NiTaO4 (space group I4_1md), gap: G0W0, wavelength: 365, period: 100, width: 30, height: 150; Meep, on r2SCAN with the gap of VASP's G₀W₀@r2SCAN; polarization extinction ratio (PER) of the wire grid at 365 nm: 9.4 dB; wire-grid transmittance T at λ = 365 nm: 78 %
HoPdGa2 (space group Cmcm); r2SCAN; V/N: 18.1 Å³ per atom
Sc5Si6 (space group Cmmm), (131) surface; r2SCAN; vacuum work function: 4.13 eV
(1 1 2) Zr4CuP surface (space group P4/mcc); r2SCAN; γ_surf: 1.79 J m⁻²
Cu2Ga3 (space group P-3m1); r2SCAN, from the Fermi surface; ⟨ωp⟩: 7.82 eV
(0 1 1) Sc3Cu4Si4 surface (space group Immm); PBEsol; γ_surf: 1.89 J m⁻²
SrSi2O5 (space group C2/c); r2SCAN; crystal density: 3.32 g/cm³; energy above the lowest-energy combination of other phases: 28 meV per atom; energy of cohesion: 6.32 eV atom⁻¹
BaSrMgAs2 (space group Cmc2_1); r2SCAN+rVV10; V/N: 30.1 Å³ per atom
TmIn(BO3)2 (space group R-3), (10-14) surface; r2SCAN; γ_surf: 0.95 J m⁻²
LiBaYTe3 (space group Cmcm); MPB, on r2SCAN with the gap of HSE06; shortest wavelength with anomalous dispersion in a waveguide: 901 nm
CaHf3N4 (space group P6_3/mmc); G₀W₀@r2SCAN; G0W0 quasiparticle lifetime of electrons 2 eV above the Fermi level: 6.5 fs; G0W0 electron inelastic scattering length at 2 eV: 4.0 nm; G0W0 electron inelastic scattering length at 5 eV: 0.81 nm; G0W0 quasiparticle lifetime of holes 2 eV below the Fermi level: 4.9 fs; G0W0 hole inelastic mean free path at 2 eV: 2.3 nm
BaAl4O7 (space group Pnma); r2SCAN; net magnetization: 0.00 μB per atom
Cu2FeSnTe4 (space group I-42m); HSE06; theoretical energy gap: 0.54 eV
Pd2SeS (space group P-4m2); r2SCAN+rVV10; crystal density: 6.72 g/cm³; energy above the lowest-energy combination of other phases: 53 meV per atom; energy of cohesion: 4.04 eV atom⁻¹; density of states at the Fermi energy: 0.15 per eV per atom
Cd2Sn2As3P (space group C2); r2SCAN+rVV10; lattice thermal conductivity along the most conductive direction at room temperature (BTE, r2SCAN): 8.65 W/mK
CuZn2AlS4 (space group I-42m); r2SCAN; E_f: -0.98 eV atom⁻¹
DyHg6 (space group P4/mmm), (100) surface; r2SCAN; vacuum work function: 3.82 eV
CaZn2F6 (space group P-31m), (11-20) surface; r2SCAN; γ_surf: 0.66 J m⁻²
Ba3V2O3S4 (space group P6_3); r2SCAN+rVV10; V/N: 21.9 Å³ per atom [measured: volume = 22.12 Å³/atom (293 K, diffraction)]
CuInSiTe4 (space group I-4); HSE06; theoretical energy gap: 1.90 eV
Er2SiO5 (space group P21/c); r2SCAN; V/N: 12.1 Å³ per atom [measured: volume = 12.28 Å³/atom (diffraction)]
TlBiS2 (space group R-3m); BSE on r2SCAN; S K-edge XLD: 0.07 Mb; energy of the first S K-edge peak below the conduction band minimum (BSE): -1.6 eV
K2HgO2 (space group I4/mmm); Boltzmann equation in the hybrid HSE06; ratio of coherences' conductivity κC to total lattice thermal conductivity at room temperature (Boltzmann equation, HSE06): 5.92 %; ratio of largest to smallest principal lattice thermal conductivity at room temperature from the phonon Boltzmann equation at the HSE06 level: 1.54; min. principal κL (300 K, BTE, HSE06): 2.06 W/mK; HSE06 mean relative line width of the phonon modes at room temperature from the Peierls-Boltzmann equation: 6.18 %; directionally averaged HSE06 κL at room temperature: 2.43 W/mK
RhAuBi2 (space group P-3m1); r2SCAN; E_f: -0.11 eV atom⁻¹
(1 1 0) Cd11In surface (space group I4_1/amd); r2SCAN; vacuum work function: 3.99 eV
Nb3Mo (space group Fm-3m); phonons alone in PBEsol, at 300 K; electron mean free path at room temperature: 5.7 nm
beta-BaCu2S2; r2SCAN; E_f: -1.11 eV atom⁻¹
CsCrV2O7 (space group P2/c); r2SCAN+U; V/N: 13.3 Å³ per atom
InSn2Te3 (space group P-3m1); r2SCAN; ratio of the two largest principal plasma energies (smaller/larger): 0.89; fraction of incident solar radiation absorbed by a flat surface: 39 %; daylight transmittance at a film thickness of 10 nm: 11 %; −Re(ε)/Im(ε) at a wavelength of 633 nm: 0.10; reflectance at 633 nm: 70 %; absolute reflectance anisotropy between polarizations at 633 nm: 1 points
KAgCd (space group Imma); isotropic Eliashberg theory in r2SCAN; superconducting transition temperature from isotropic Eliashberg theory: 0.0 K
(10-13) SrNi3Ge2 surface (space group P6_3/mmc), spin polarisation off; r2SCAN; vacuum work function: 3.81 eV
BaLaAlO4 (space group P2_12_12_1); HSE06; phonon thermal conductivity along a at room temperature from the BTE with HSE06 force constants: 1.98 W/mK; lattice contribution to the thermal conductivity along b at room temperature (Boltzmann transport, HSE06 hybrid functional): 1.91 W/mK; lattice thermal conductivity along the c axis at room temperature (BTE, HSE06): 2.01 W/mK; phonon mean free path at 50% cumulative lattice thermal conductivity at room temperature (BTE, HSE06): 22.0 nm; directionally averaged lattice thermal conductivity κL of the isotopically pure crystal at room temperature from the HSE06 phonon BTE: 1.97 W/mK; relative contribution of four-phonon processes to the scattering of heat-carrying modes at room temperature, from the Boltzmann transport equation with HSE06: 7.1 %